DFT results

Mg2AgAlS4 in I-42m, (100) surface, 14.2 Å film | PBEsol | calculated VBM–CBM gap 1.57 eV
MoW5(110) surface in P4/mmm, #123, 4.5 Å thick | HSE06 | calculated VBM–CBM gap 0.00 eV
AlCu4Y5(110) surface in P4/mmm, #123, 4.9 Å thick | HSE06 | calculated VBM–CBM gap 0.00 eV
O6PbSnSr2(010) surface in P21/c, #14, 11.8 Å thick | HSE06 | calculated VBM–CBM gap 2.12 eV
BeCdSe2(010) surface in Pmc21, #26, 13.9 Å thick | HSE12s | calculated VBM–CBM gap 2.72 eV
CaCuGaLa(110) surface in F-43m, #216, 10.2 Å thick | HSE12s | calculated VBM–CBM gap 0.00 eV
CuGaMn(11-20) surface in P-6m2, #187, 6.1 Å thick | r2SCAN | calculated VBM–CBM gap 0.00 eV
MgLuAlO4 in R3m, (11-20) surface, 8.4 Å film | r2SCAN | calculated VBM–CBM gap 3.85 eV
CN3Ta2V2(11-20) surface in P3m1, #156, 7.8 Å thick | PBEsol | calculated VBM–CBM gap 0.00 eV
F6K2NaZn(110) surface in Fm-3m, #225, 5.9 Å thick | r2SCAN | calculated VBM–CBM gap 0.00 eV
AgAt(110) surface in F-43m, #216, 11.7 Å thick | WC (remark: doubtful: the cells may differ in a second way, such as a distortion that only some of them made, so their differences needn't come from the stated change) | calculated VBM–CBM gap 0.90 eV
BrLaO(100) surface in P4/nmm, #129, 12.3 Å thick | PBEsol | calculated VBM–CBM gap 3.78 eV; vs experiment: bulk BrLaO (P4/nmm): optical gap = 5.35 eV (powder, diffuse reflectance edge)